Simulation summary

According to DFT-HSE06, Mg4RbSb3 (space group P4/mmm, no. 123) (at 4 GPa) has a volume of 27.6 Å³/atom.
According to DFT-PBEsol, Na2Mg2Si2O7 (space group P-31m) (remark: doubtful) has a mh* (harmonic average over directions) of 1.688 m0.
At the DFT-r2SCAN level, H5KNa2Zn (space group Immm, no. 71) (-1.5% biaxial strain in the (001) plane, other dimensions held) shows an ε(0) of 12.7.
According to DFT-HSE06, SrMgC2O6 (space group R-3) (-1% biaxial strain in the (0001) plane) has a calculated bandgap of 7.05 eV.
At the DFT-HSE06 level, AgAlNiTi (space group F-43m, no. 216) (at 8 GPa) (remark: without LO-TO splitting) shows a top zone-centre optical mode of 301 cm-1.
At the DFT-PBEsol level, eta-Mn3N2 (space group I4/mmm) (-0.8% uniaxial strain along [001]) shows a volume of 9.1 Å³/atom.
At the DFT-r2SCAN level, tungstenite (S2W) (space group P63/mmc, no. 194) (+2.25% shear strain between [0001] and [1-100]) shows a calculated minimum vertical band gap of 1.987 eV. Measurements on S2W (P63/mmc) find a smallest direct gap of 1.97 eV (roughly, as the A exciton's energy, at an unstated temperature, by spectroscopic ellipsometry, on exfoliated multilayer flakes).
At the DFT-r2SCAN level, B3GaP3Sb (space group Cm, no. 8) shows a volume of 15.2 Å³/atom.
At the DFT-PBEsol level, Al4Ce2GeSiZn2 (space group Amm2, no. 38) shows a volume of 18.3 Å³/atom.
At the HISS level, SSeSn6Te4 (space group P3m1, no. 156) shows a calculated bandgap of 0.43 eV.
At the DFT-r2SCAN level, TaMoSiC3 (space group P3m1) shows a volume of 12.4 Å³/atom.
At the DFT-PBEsol level, MoNbPd (space group P4/nmm, no. 129) (+1% biaxial strain in the (001) plane) (remark: without LO-TO splitting) shows a top zone-centre optical mode of 259 cm-1.
At the vdW-DF2 level, CsNdO2 (space group R-3m, no. 166) (remark: doubtful: the run may have ended in a false, metastable or unconverged electronic or spin state) shows a largest atomic spin magnetic moment of 2.899 Bohr magnetons.
At the MACE-MPA-0 (machine-learned potential) level, CuGaV4 (space group Cmmm, no. 65) shows a ΔHf of -0.04 eV per atom.
At the rev-vdW-DF2 level, C2GeSi9 (space group Pmm2, no. 25) (+2.4% uniaxial strain along [100]) shows an electronic DOS in a window of about ±0.4 eV centered on the Fermi energy of 0.045 states/eV per atom.
At the DFT-HSE06 level, CdScZnZr (space group I4/mmm, no. 139) shows a calculated bandgap of 0.00 eV.
According to DFT-PBEsol, InLaNi2 (space group R-3m, no. 166) has a Debye temperature ΘD from the average sound velocity of 246.9 K.
According to DFT-PBEsol, SnSi3 (space group P2/m) (on the lattice of GeSi3) has an electronic DOS in a window of about ±0.2 eV centered on the Fermi energy of 0.096 states/eV per atom.
At the DFT-HSE06 level, HgMgS4Zn2 (space group R3m, no. 160) (+1.2% biaxial strain in the (0001) plane) shows a (0001) out-of-plane strain of -0.853 %.
At the DFT-r2SCAN level, CsF5Rb4 (space group C2/m, no. 12) (remark: doubtful) shows a mh* (harmonic average over directions) of 4.145 m0.
According to r²SCAN+rVV10, Hf2Pt2Se7Te (space group P3m1, no. 156) has a ρ_calc of 8.180 g/cc, an avg. NN distance rNN of 2.611 Å, a lattice parameter a of 3.770 Å, a c of 23.54 Å and a mean distance d_avg of the 6 nearest atoms from the Hf site of 2.673 Å.
According to SevenNet-0 (machine-learned potential), AsErOZn (space group R-3m, no. 166) has a Hill-averaged shear modulus GH of 32.57 GPa, a VRH Young's modulus of 86.25 GPa, an elastic constant C11 of 118.7 GPa, an elastic constant C12 of 53.38 GPa, an elastic constant C13 of 61.66 GPa and an elastic constant C33 of 151.0 GPa.
At the DFT-PBEsol level, B20 AlPt (space group P213, no. 198) (+3.6% uniaxial strain along [111]) shows a lowest zone-center optical phonon frequency (negative if imaginary) of 92.66 cm-1.
At the DFT-r2SCAN level, BiInSn (space group F-43m, no. 216) shows a lattice parameter a of 7.404 Å, a ρ_calc of 7.241 g/cc, an avg. NN distance rNN of 3.206 Å and a mean interatomic distance between bismuth and its 4 nearest neighbouring atoms of 3.206 Å.
According to DFT-HSE06, CoRuSi3V (space group R3m, no. 160) (-1% biaxial strain in the (0001) plane) has an electronic DOS in a window of about ±0.2 eV centered on the Fermi energy of 0.368 states/eV per atom, a strain energy per atom of 2.937 meV/atom and a half-trace of the in-plane stress tensor (compression negative) of -3.499 GPa.
According to DFT-r2SCAN, PtAl4Si (space group P4/mmm) has a basal-plane resistivity due to electron-phonon scattering at 300 K of 18.96 μΩ-cm, a phonon-limited resistivity along the c axis at 300 K of 20.42 μΩ-cm, an EPC constant λ of 0.393 and an electronic mean free path ℓ at 300 K of 12.19 nm.
According to DFT-HSE06, Na2Rb2SeTe (space group P4mm, no. 99) has a calculated minimum vertical band gap of 2.745 eV.
According to HLE17, Al2Se2Te (space group I41md, no. 109) has a calculated bandgap of 2.98 eV.
At the SevenNet-0+D3(BJ) (machine-learned potential) level, Cl4MoO (space group I4, no. 79) (remark: doubtful) shows a volume of 22.3 Å³/atom.
According to r²SCAN+D3(BJ), K2PbSe2 (space group P-3m1, no. 164) (remark: doubtful: it includes the strain energy of another functional's geometry) has a ΔHf of -0.97 eV per atom.
According to DFT-PBEsol, AlB3SbAs3 (space group Pm) has a volume of 16.8 Å³/atom.
According to DFT (LDA), Ga2NSc6 (space group Fm-3m, no. 225) has a volume of 17.5 Å³/atom.